Simulation summary

MnNbO3 (space group R-3c), spins alternating (0001) planes by PBEsol -> magnetization M 0.00 μ_B/atom
Mg8Pd2Ag4SnSi (space group C2/m) by r2SCAN -> volume per atom 17.9 Å³/atom
Au4 Ge1 Sb3 (space group No. 221) by r2SCAN -> bulk modulus 93 GPa
La8W2Te4SeS (space group C2/m), on the lattice of La8Sb2Te4SeS by r2SCAN -> elastic Debye temperature θ_D 201.0 K
Ag1 Cu2 Pb1 Se4 (space group No. 121) by SevenNet-l3i5 (machine-learned potential) -> wavenumber of the lowest-lying optical phonon at the Brillouin zone centre (negative if imaginary) 35.81 cm-1
Al2 As3 In2 N1 (space group No. 156) by SevenNet-l3i5 (machine-learned potential) -> volume per atom 22.8 Å³/atom
cubic Laves phase ZrCr₂ by WC -> volume per atom 14.7 Å³/atom; vs measured: volume = 15.65 Å³/atom (diffraction)
Ir2 Nb3 Zr3 (space group No. 25) by PBEsol (remark: without LO-TO splitting) -> ω_max(Γ) 283 cm-1